C3H5Cl3MnN2 (C2/c): calculated and measured properties

Volume
- calculated, r2SCAN+rVV10: 13.03 Å³/atom
- measured: 13.42 Å³/atom (100 K, diffraction)